First-principles data

With r2SCAN, we obtain for Sr2CuWO6 (Fm-3m) a mean density of states in a window of roughly ±0.2 eV centred on E_F of 0.200 states/eV per atom, an electron spin polarization in an energy window around E_F of -100 % and a largest single-site spin moment (m_max) of 0.676 Bohr magnetons. Experiment gives Sr2CuWO6 (I4/m) an ordered moment of 0.57 μB (for Cu, 3 K, high-flux neutron powder diffraction).
With TPSS, we obtain for Nb a mean density of states in a window of roughly ±0.2 eV centred on E_F of 1.546 states/eV per atom and an average Fermi velocity of 5.533 10⁵ m/s.
Calculations on a sheet of HfZrBi2Br2 with PBEsol yield a mean density of states in a window of roughly ±0.2 eV centred on E_F of 0.506 states/eV per atom.
Calculations on TaW (Cmmm) with r2SCAN yield a mean density of states in a window of roughly ±0.2 eV centred on E_F of 0.711 states/eV per atom and an average Fermi velocity of 6.612 10⁵ m/s.
Calculations on PbCdS2 (P4/mmm) (same cell size and shape as PbCdSe2) with LAK yield a mean density of states in a window of roughly ±0.2 eV centred on E_F of 0.068 states/eV per atom.
Calculations on NbRu2Al (P4/mmm) ([110]–[001] shear strain: +6.75%) with PBE yield a mean density of states in a window of roughly ±0.2 eV centred on E_F of 0.327 states/eV per atom and an average Fermi velocity of 4.271 10⁵ m/s.
Calculations on WTi3Si4 (Pm) (at 7.5 GPa) with r2SCAN yield a mean density of states in a window of roughly ±0.2 eV centred on E_F of 0.495 states/eV per atom.
With r2SCAN, we obtain for V5CN4 (R-3m) (at 6 gigapascals) a mean density of states in a window of roughly ±0.2 eV centred on E_F of 0.708 states/eV per atom.